First-principles data

Crystal & Symmetry & Case & Theory & Remark & Result & experiment \\
\hline
Sn₂Si₃C₃ & Pm & +0.5% equibiaxial strain in (100) & DFT (PBEsol) & - & volume 15.0 Å³/atom & - \\
Mg₅S₄Te & I4̄m2 & -2% equibiaxial strain in (001) & SG4 & - & lowest optical phonon at the zone centre (negative if imaginary) 40.76 cm⁻¹; mean electronic relative permittivity 4.574; long-wavelength refractive index (mean over directions) 2.139; birefringence (extraordinary less ordinary index) -0.006 & - \\
Sc₄In₃N₇ & R3m & under uniaxial strain of -1.5% in the [0001] direction & DD-r2SCANH & - & calculated smallest direct gap 2.603 eV & - \\
niggliite (PtSn) & - & - & hybrid DFT (HSE06) & without LO-TO splitting & highest zone-center phonon frequency 194 cm-1 & - \\
diplatinum silicide & I4/mmm & +2.4% equibiaxial strain in (100) & DFT (PBEsol) & - & lowest optical phonon at the zone centre (negative if imaginary) 122.3 cm⁻¹ & - \\
WV₃C₄ & Pmm2 & - & MACE-MPA-0 (machine-learned potential) & without LO-TO splitting & highest zone-center phonon frequency 611 cm-1 & - \\
AgAuIn₂ & P4/mmm & under 10 GPa & HSE12 & - & calculated band gap 0.00 eV & - \\
Fe₃Ni₃SbAs₂ & P6̄2m & - & DFT (PBEsol) & not the ground state & net magnetic moment 0.73 μB/atom & - \\
YP5 & P21/m & - & DFT (PBEsol) & - & lowest optical phonon at the zone centre (negative if imaginary) 105.1 cm⁻¹ & - \\
Ba2MgCdAu4Zn4 & C2/m & - & vdW-DF2 & - & density of states within about 0.4 eV of the Fermi level 0.438 states/eV per atom & - \\
dititanium carbide & P3̄m1 & - & DFT (LDA) & doubtful & mean Fermi velocity 2.354 10⁵ m/s & - \\
Hf₃TiN₄ & Pmmm & - & AM05 & - & formation energy -2.02 eV/atom & - \\
CdHg₅S₄Te₂ & P3m1 & - & DFT (PBEsol) & - & formation energy -0.22 eV/atom & - \\
Cd₅HgSe₆ & P31m & - & DFT (r2SCAN) & - & formation energy -0.68 eV/atom & - \\
rock-salt scandium monosulfide & Fm3̄m & - & PET-MAD-S 1.6 (machine-learned potential) & - & volume 17.7 Å³/atom & volume = 17.23 Å³/atom (diffraction) \\
barium zincate & R3̄m & under 3 GPa & hybrid DFT (HSE06) & - & calculated smallest direct gap 4.736 eV & - \\
VW2CN2 & Amm2 & - & hybrid DFT (HSE06) & - & calculated band gap 0.00 eV & - \\
HfSeH₂ & R3m & -1.5% equibiaxial strain in (0001) & DFT (PBEsol) & - & energy relative to the unstrained cell 5.061 meV/atom; mean in-plane stress, positive in tension -4.780 GPa & - \\
Ba₄Sr₂Te₅S & Cm & - & DFT (r2SCAN) & - & formation energy -2.12 eV/atom & - \\
half-Heusler YPdSb & F-43m & - & DFT (PBEsol) & - & lowest optical phonon at the zone centre (negative if imaginary) 150.1 cm⁻¹ & - \\
CsNaH₂I₄ & I422 & - & vdW-DF-cx & without LO-TO splitting & highest zone-center phonon frequency 947 cm-1 & - \\
Cs₃Rb₂CuSb₂ & R3̄m & - & GLLB-SC & - & calculated smallest direct gap 3.016 eV & - \\
ZrSnO₄ & Cmmm & - & rigid-ion Morse (force field) & - & energy relative to the I-4m2 structure -111.0 meV/atom & - \\
CsKSe & P4/nmm & - & sX-LDA & - & calculated smallest direct gap 2.618 eV; hole mass (harmonic mean over directions) 1.481 m_e & - \\
CuC2N3 & Cmcm & +2% biaxial strain in the (001) plane, other dimensions held & B3LYP & - & calculated smallest direct gap 4.547 eV & - \\
HfTiCN & R3m & under 7.5 GPa & DFT (LDA) & - & density of states within about 0.2 eV of the Fermi level 0.284 states/eV per atom; mean Fermi velocity 6.966 10⁵ m/s & - \\
ZrS2 & R-3m & - & HSE06+D3(BJ) & - & calculated smallest direct gap 2.240 eV & - \\
HfZr₃SSe₇ & P3m1 & - & rVV10 & - & elastic constant C33 43.75 GPa; elastic constant C44 11.00 GPa; Poisson's ratio (Hill average) 0.239 & - \\
Mg₂SSe & P4̄m2 & - & PET-OMat-S (machine-learned potential) & - & volume 25.0 Å³/atom & - \\
CaZn3SeTe3 & R3m & +1.6% biaxial strain in the (0001) plane & r2SCAN+D3(BJ)-ATM & - & mean electronic relative permittivity 6.572; long-wavelength refractive index (mean over directions) 2.564 & - \\
WMo₂STe₅ & Cm & - & rVV10 & - & formation energy -0.23 eV/atom & - \\
Hf₂SnSSe₅ & P3m1 & - & rVV10 & - & volume 25.8 Å³/atom & - \\